First-principles data

La3BiO4Cl4 (I4mm) / HSE06@PBE / calculated direct band gap: 5.425 eV
MgZn3S4 (Pmm2), +3% biaxial strain in the (001) plane, other dimensions held / HSE06@PBE / calculated direct band gap: 3.029 eV [expt.: Zn0.75Mg0.25S (alloy, P63mc): band gap = 3.95 eV (film, 300 K, optical transmission)]
ScInN2 (R-3m), +3% biaxial strain in the (11-20) plane, other dimensions held / HSE06+SOC / calculated direct band gap: 3.105 eV
Al4P3As (Amm2) / DFT (LDA) / calculated direct band gap: 1.350 eV
In₄P₃Sb (P4̄3m) / r2SCAN+D3(BJ)-ATM / calculated direct band gap: 0.380 eV
GaIn₃S₂Se₂ (P3m1), -3% biaxial strain in the (0001) plane, other dimensions held / PBEsol+D3(BJ) / calculated direct band gap: 0.937 eV
2H-lead iodide, -1.5% biaxial strain in the (0001) plane / PBE0 / calculated direct band gap: 3.520 eV [expt.: unstrained PbI2 (P-3m1): band gap = 2.3 eV]
tantalum niobium oxide Ta₃NbO₁₀ (Pm) / DFT-PBE / calculated direct band gap: 2.540 eV